First-principles data

At the GGA-PBEsol level, scandium tantalate (C2/c, No. 15) (on the lattice of LuTaO4) shows a lowest ω_opt(Γ) (< 0 if imaginary) of 80.11 cm^-1, a relative permittivity εr (electronic contribution, averaged over directions) of 5.342 and a polarization-averaged long-wavelength refractive index of 2.311.
According to TM, Cu2BeBr4 (I-42m, No. 121) has an electron effective mass of 0.28 m₀.
According to HSE06+BSE, Hf2ZrCaO7 (C2, No. 5) (+1% biaxial strain in the (001) plane) has a binding energy E_bind of the lowest momentum-direct exciton of 0.942 eV, an E_opt (first bright exciton) of 5.370 eV and a refractive index at λ = 589 nm from the Bethe–Salpeter equation of 2.013.
At the r²SCAN level, 2H-silicon carbide (+1% uniaxial strain along [11-20], other dimensions held) shows a theoretical lowest direct bandgap of 4.373 eV. In the lab, unstrained SiC (3C, F-43m) shows a smallest direct gap of 6.0 eV (298 K).
According to r2SCAN+D3(BJ), Al2GaN3 (Immm, No. 71) (at 6 GPa) has a theoretical VBM–CBM gap of 3.6 eV. Experimentally, Al2GaN3 (alloy, P63mc) has a band gap of 4.87 eV (film, optical transmittance and reflectance).
At the HSE level, PtPd2TcO6 (Cmmm, No. 65) shows an electronic density of states near the Fermi level (within about 0.2 eV) of 0.287 states/eV per atom.
At the vdW-DF3-opt1 level, CdAg2GeSe4 (I-4, No. 82) shows an E_f of -0.3 eV per atom.
At the r2SCAN+rVV10 level, ScGe2BiSe5 (P3m1, No. 156) (remark: without LO-TO splitting) shows a highest phonon wavenumber at q = 0 (without LO–TO splitting) of 280 cm^-1.